Crystal & Space group & System & Method & Calculated VBM–CBM gap [eV] & measured \\
\hline
SrZrFe$_{4}$ & F$\bar{4}$3m & P = 8 GPa & revPBE & 0.00 & - \\
TiSiC$_{2}$ & P3m1 & +1.2% (0001) biaxial strain & GLLB-SC & 2.16 & - \\
SnGe$_{3}$Si$_{2}$N$_{8}$ & Pm & +2.4% (001) biaxial strain & HSE06@PBE & 3.43 & - \\
SnC & P6$_{3}$mc & - & GGA-PBEsol & 0.89 & - \\
La$_{2}$ScAlO$_{6}$ & I4/m & +1.6% (001) biaxial strain & r²SCAN & 4.15 & - \\
ScGaAl$_{2}$N$_{4}$ & Cm & +0.8% (010) biaxial strain & PW91 & 2.85 & - \\
AlTaS2Se2 & Pm & - & PBE+D3(BJ) & 0.00 & - \\
SrTaP2Cl & Ima2 & +2.4% biaxial strain in the (001) plane & GGA-PBEsol & 0.00 & - \\
Ga$_{2}$AlN$_{3}$ & Immm & [001] axis strained uniaxially by -0.5% & r²SCAN & 1.95 & Ga2AlN3 (alloy, P63mc): band gap = 4.09 eV (film, photoluminescence peak) \\
GaAl$_{2}$As$_{3}$ & I$\bar{4}$m2 & with the lattice vectors of GaAl$_{2}$P$_{3}$ & HSE06@PBE & 1.86 & - \\
CaMgS2 & P4/mmm & - & GGA-PBEsol & 2.14 & - \\
rock-salt MgO & - & -2.4% (111) biaxial strain & HSE06@PBE & 6.57 & unstrained MgO (rock salt, Fm-3m): band gap = 7.7 eV \\